Computed values

Q: What does hybrid DFT (HSE06) give for LaBiO2Te (I4mm)?
A: The calculated width of the largest electronic gap close to EF is 1.414 eV and the calculated gap between the highest occupied and lowest unoccupied levels is 1.414 eV.

Task: estimate the HSE03 result for a Se_O center (next to 2 Mg and 2 V) in V2MgO4 (Imma) (substitution level 1/16).
Answer: average DOS within approximately ±0.4 eV of the Fermi level 0.000 states/eV per atom, total spin magnetic moment of the cell 16 Bohr magnetons and maximum local spin moment 1.719 Bohr magnetons

Task: estimate the DFT-PBEsol result for the (010) surface of Sr2LuNbO6 (P21/c) (11.6 Å film).
Answer: ionization potential 5.64 eV

Q: What does DFT (r2SCAN) give for a N_O center (site 1 of 3) in Al2SrO4 (Ama2) (dopant: N, 12.5%) (remark: doubtful)?
A: The calculated width of the largest electronic gap close to EF is 2.323 eV.
In the lab, undoped Al2SrO4 (P21) shows an optical gap of 6.5 eV (onset of fundamental absorption in VUV spectra).

Q: What does HISS give for a (101)-oriented surface of CuScOS (P4/nmm) (d_slab = 6.6 Å)?
A: The ionization potential is 5.25 eV.

Q: What does HSEsol give for a (0001) thin film of MoV4 (around 9 Å thick, {111} surface in the parent cubic setting, substitutional Nb on the outermost V sites)?
A: The calculated band gap Eg is 0.00 eV.

Q: What does DFT-PBEsol give for a neutral C_i center in CuAgIrY3Mg3 (P3) (27-site supercell, all Δμ = 0 relative to the elemental phases)?
A: The defect formation enthalpy ΔHf is 0.66 eV.

Task: estimate the hybrid DFT (HSE06) result for a neutral Vac_Sn center in a sheet of Sn2NbS6 (36-atom simulation cell).
Answer: average DOS within approximately ±0.4 eV of the Fermi level 0.128 states/eV per atom

Task: estimate the TASK result for a Fe_Pt center in a sheet of PtS2 (dopant: Fe, 25%).
Answer: total spin magnetic moment of the cell 2 Bohr magnetons and maximum local spin moment 2.452 Bohr magnetons

Q: What does DFT (r2SCAN) give for a neutral Vac_Cl center in CdTlSbCl6 (P312) (27-site supercell, all Δμ = 0 relative to the elemental phases)?
A: The defect formation enthalpy ΔHf is 2.69 eV.

Task: estimate the HLE17 result for IrKTe2 (C2/m).
Answer: calculated band gap Eg 1.11 eV

Task: estimate the SG4 result for a Nb_Ti center (site 2 of 2) in GaTi4C2As (P-6m2) (substitution level 1/16).
Answer: ΔE_sub 0.21 eV

Q: What does PET-OMat-S (machine-learned potential) give for Co2Fe3Si3 (Cmmm)?
A: The θD from elastic constants is 485.8 K.

Q: What does DFT-PBEsol give for Be substituting for Fe in Fe3Ge (Pm-3m) (1 in 24)?
A: The average DOS within approximately ±0.4 eV of the Fermi level is 0.941 states/eV per atom, the near-EF spin polarization is -52.10 % and the maximum local spin moment is 2.197 Bohr magnetons.

Task: estimate the hybrid DFT (HSE06) result for a (100)-oriented surface of InNa5S4 (P2_1/m) (d_slab = 13.4 Å).
Answer: calculated minimum direct energy gap 2.859 eV

Q: What does CAM-B3LYP give for a neutral F vacancy (site 2 of 3) in Mn3ZnF8 (C222) (36-atom cell) (remark: not the ground state)?
A: The calculated gap between the highest occupied and lowest unoccupied levels is 4.098 eV, the total spin magnetic moment of the cell is 44 Bohr magnetons and the maximum local spin moment is 4.490 Bohr magnetons.

Task: estimate the hybrid DFT (HSE06) result for Al4Pt2Co (R-3m).
Answer: average DOS within approximately ±0.2 eV of the Fermi level 0.124 states/eV per atom

Task: estimate the DFT-PBEsol result for a (110) thin film of Ga2Cs2As2O (≈8-Å-thick layer with the outermost Cs substituted by K, indices in the ordered crystal's lattice basis).
Answer: E_vac − E_CBM 2.34 eV

Q: What does r2SCAN+SOC give for a La_Ca center (next to 4 Ca and 12 Pd) in ordered Ba0.25Ca0.75Pd2 (P3m1) (substitution level 1/9)?
A: The ΔE_sub is -0.45 eV.

Q: What does hybrid DFT (HSE06) give for a neutral Vac_Hg center (site 2 of 3) in Zn2Hg3SeTe4 (Imm2) (30-atom simulation cell) (remark: doubtful: the run may have ended in a false, metastable or unconverged electronic or spin state)?
A: The calculated width of the largest electronic gap close to EF is 0.758 eV and the calculated gap between the highest occupied and lowest unoccupied levels is 0.000 eV.

Q: What does hybrid DFT (HSE06) give for a (110)-oriented surface of AlV3 (P4/mmm) (d_slab = 10.8 Å) (remark: doubtful: it includes the strain energy of another functional's geometry)?
A: The specific surface energy is 2.60 J/m².

Task: estimate the SevenNet-0 (machine-learned potential) result for neutral vanadium on the gallium site (site 2 of 2) in SnGa3V12 (Pmmm) (32-site supercell, all Δμ = 0 relative to the elemental phases).
Answer: defect formation enthalpy ΔHf 0.68 eV

Task: estimate the DFT-PBEsol result for Cu2Ag2Co3 (R3m).
Answer: wavenumber of the lowest-lying optical phonon at the Brillouin zone centre (negative if imaginary) 45.82 cm^-1

Q: What does DFT-PBEsol give for Ru2CuNi2Co2 (Pm)?
A: The total magnetic moment per atom is 0.31 μB/atom.